Calculated properties

When a neutral S vacancy (site 2 of 2) in LiGaS2 (Pna21) (32-atom cell) is calculated with SCAN, the computed widest gap near the Fermi level is 2.704 eV and the computed gap between filled and empty levels is 2.704 eV. Experiment gives undoped LiGaS2 (orthorhombic Pna21) a band gap of 4.15 eV (single crystal, optical absorption).
When an Ag-for-Mg substitution in magnesium metasilicate (MgSiO3) (C2/m) (1 in 6) is calculated with PBEsol+U, the computed widest gap near the Fermi level is 2.360 eV and the computed gap between filled and empty levels is 0.000 eV. In the lab, undoped MgSiO3 (enstatite, Pbca) shows a band gap of 8.8 eV (300 K, normal-incidence specular reflectance).
When F4RbY (R-3m) is calculated with PBE0@PBE, the computed widest gap near the Fermi level is 10.07 eV and the computed gap between filled and empty levels is 10.07 eV.
When a neutral vacancy on the O sublattice (next to 2 Sn) in Ba2O6SnZr (P4/mmm) (30-atom cell) is calculated with DFT (PBEsol), the computed widest gap near the Fermi level is 0.654 eV and the computed gap between filled and empty levels is 0.654 eV. Experiment gives undoped BaZr0.5Sn0.5O3 (alloy, Pm-3m) a band gap of 4.2 eV (UV-vis diffuse reflectance at room temperature).
When zinc-blende MgSe (F-43m) is calculated with HSE06@PBE, the computed widest gap near the Fermi level is 3.561 eV and the computed gap between filled and empty levels is 3.561 eV. In the lab, MgSe (F-43m) shows a band gap of 4.05 eV (zinc blende, 300 K).
When Zr3TiS5Se3 (P3m1) is calculated with HSE06 hybrid DFT, the computed widest gap near the Fermi level is 0.985 eV and the computed gap between filled and empty levels is 0.985 eV.
When ordered Cs0.5K0.5Br (R-3m) is calculated with revPBE+D3(BJ), the computed widest gap near the Fermi level is 4.513 eV and the computed gap between filled and empty levels is 4.513 eV.
We ran r²SCAN+rVV10 on a neutral vacancy on the Sb sublattice in paraelectric antimony sulfoiodide (Pnma) (24-atom cell) and found that its computed widest gap near the Fermi level is 1.585 eV and its computed gap between filled and empty levels is 0.000 eV. Experiment gives undoped SbSI (paraelectric orthorhombic Pnma) a band gap of 1.89 eV (single crystal, 300 K, optical absorption spectroscopy).
We ran r2SCAN meta-GGA on N7OSi6 (Pm) (far pair) and found that its computed widest gap near the Fermi level is 2.244 eV and its computed gap between filled and empty levels is 2.244 eV.
We ran PBE+D3(BJ) on a Ga-for-Zn substitution in CdSSeZn (R3m) (1 in 7) and found that its computed widest gap near the Fermi level is 0.656 eV and its computed gap between filled and empty levels is 0.000 eV. When Cd0.5Zn0.5S0.5Se0.5 (wurtzite, P63mc) is measured, the band gap is 2.43 eV (film, 300 K, optical transmission).
We ran HSE06 hybrid DFT on a Zr-for-Ta substitution in tantalum pentoxide (Ta2O5) (Pbam) (1 in 8) and found that its computed widest gap near the Fermi level is 3.890 eV, its computed gap between filled and empty levels is 0.000 eV, its net spin moment of the cell is 1 μB and its largest spin moment on one atom is 0.134 μB. As measured, Ta2O5 (phase not stated) has a band gap of 4.0 eV (n-type).
When a Ge-for-B substitution (site 4 of 6) in B3N2P (Cm) (1 in 18) is calculated with DFT (PBE), the computed widest gap near the Fermi level is 0.504 eV and the computed gap between filled and empty levels is 0.000 eV.
When Al3As5Ga3Sb (P3m1) is calculated with PBEsol0, the computed widest gap near the Fermi level is 1.109 eV and the computed gap between filled and empty levels is 1.109 eV.
When thortveitite-type magnesium pyroarsenate (C2/m) is calculated with DFT-LDA, the computed widest gap near the Fermi level is 3.074 eV and the computed gap between filled and empty levels is 3.074 eV.
We ran r2SCAN meta-GGA on Cl substituting for S in Pb2SSe (P4/nmm) (1 in 8) and found that its computed widest gap near the Fermi level is 0.432 eV and its computed gap between filled and empty levels is 0.000 eV. In experiments on undoped PbS0.5Se0.5 (alloy, Fm-3m), the band gap is 0.33 eV (300 K).
When a Bi-for-Zr substitution in ordered Hf0.5Zr0.5O2 (P-4m2) (1 in 4) is calculated with HSE06@PBE, the computed widest gap near the Fermi level is 4.139 eV, the computed gap between filled and empty levels is 0.895 eV, the net spin moment of the cell is 0.995 μB and the largest spin moment on one atom is 0.163 μB.